DFT results

Crystal, Symmetry, Method, Volume [A^3/atom], experiment
V6CoRh, Pm-3, PET-OMat-S (machine-learned potential), 13.1, -
orthorhombic perovskite CaRuO3, -, MACE-MPA-0 (machine-learned potential), 11.7, volume 11.29 Å³/atom (diffraction)
TiCoNi2Al2, Cmmm, DFT (PBEsol), 12.0, -
Ti3InAl4N8, P3m1, DFT (PBEsol), 11.7, -
tetragonal VMo4Si3, "I4/mcm, #140", DFT (r2SCAN), 13.9, -
Co2AgCu, R-3m, PET-OMat-S (machine-learned potential), 13.0, -
Ba5SrS6, C2/m, DFT (PBEsol), 30.9, -
trigonal La6Ag2Zn, "P-3m1, #164", r2SCAN+rVV10, 29.8, -
BaMgZn2Ga2, P-3m1, DFT (r2SCAN), 22.1, -
rhombohedral ZrRu3C, "R-3m, #166", DFT (r2SCAN), 13.5, -
monoclinic ZrPt5, "P2/m, #10", DFT (PBEsol), 15.7, -
MgZn5STe3Se2, Pm, DFT (r2SCAN), 25.6, -